Calculated properties

## NbF4 (I4/mmm), +2% biaxial strain in the (001) plane
HISS results
density of states within about 0.2 eV of the Fermi energy: 0.292 states/eV per atom

## Rh2AgGe (Pm-3m)
HISS+SOC results
remark: doubtful: it includes the strain energy of another functional's geometry
ΔE vs. Fm3̄m order: -61.46 meV per atom

## rhombohedral Nb-Cr-Mo compound NbCr₄Mo₂ (R3̄m, no. 166)
GGA-PBEsol results
ΔHf: 0.07 eV per atom

## rhombohedral Ag₆BiSbO₈ (R3, no. 146), lattice fixed to that of Ag₆BiAsO₈
revTPSS results
density of states within about 0.4 eV of the Fermi energy: 0.334 states/eV per atom

## FrLiHgS2 (I-4m2)
GGA-PBEsol results
elastic tensor component C13: 17.53 GPa
elastic tensor component C33: 41.77 GPa
elastic tensor component C44: 14.99 GPa
optical transition energy (median): 5.420 eV
Poisson's ratio from the Hill-averaged bulk and shear moduli: 0.253
longitudinal sound speed in the polycrystalline material: 2.821 km/s

## monoclinic Ba₂Si₃O₈ (P2₁, no. 4), -1.5% biaxial strain parallel to (001)
GGA-PBEsol results
remark: doubtful: the cell isn't fully relaxed
static k value: 8.6
expt.: unstrained Ba2Si3O8 (P21/c): static permittivity = 8.2 (polycrystal, 98.6% dense, Hakki-Coleman resonator)

## tetragonal erbium iridium silicide (ErIrSi₃) (I4mm, no. 107), under uniaxial strain of +1.6% in the [001] direction, other dimensions fixed
PBEsol+SOC results
magnetic moment per atom: 0.48 μB per atom

## rhombohedral yttrium oxide (Y₂O₃) (R3̄c, no. 167)
r²SCAN results
D_calc: 5.148 g/cc
mean NN distance: 2.236 Å
unit-cell parameter a: 5.784 Å
c-axis length: 15.08 Å
d_min(Y–any atom): 2.236 Å
expt.: Y2O3 (cubic, Mn2O3 type, Ia-3): density = 5.01 g/cm³ (X-ray cell dimensions)

## triclinic C₁₀H₈BI₂N₂ (P1̄, no. 2)
rVV10 results
atomic volume: 12.7 Å³/atom

## tetragonal manganese cobalt lead silicide (Mn₄Co₂PbSi) (P4̄m2, no. 115)
LDA results
remark: doubtful: it includes the strain energy of another functional's geometry
ΔHf: 0.07 eV per atom

## wolframite NiWO₄, under uniaxial strain of +4.5% in the [010] direction, other dimensions fixed
PBEsol+DMFT results
maximum dynamically screened moment of a d shell in the paramagnetic state: 1.873 μB
maximum equal-time d-shell moment: 1.911 μB

## monoclinic ZrSn₂S₄Se₂ (Cm, no. 8)
r²SCAN+D3(BJ) results
atomic volume: 24.3 Å³/atom

## C6H8N2O2 (P21/c), at 8 GPa
MACE-MPA-0+D3(BJ) (machine-learned potential) results
min. optical phonon freq. at Γ (imag. as negative): 83.64 1/cm

## MgWO4 (I41/a)
HSE results
computed direct band gap: 4.468 eV
expt.: MgWO4 (P2/c): band gap = 4.95 eV (77 K, excitation threshold of thermally stimulated luminescence)

## tetragonal K₂TeBrCl₅ (I4mm, no. 107), uniaxially strained by +2.4% along [100]
r²SCAN results
atomic volume: 30.6 Å³/atom

## cinnabar-type HgO, +1.5% equibiaxial strain in (101̄0), other strain components zero
rev-vdW-DF2 results
computed direct band gap: 1.274 eV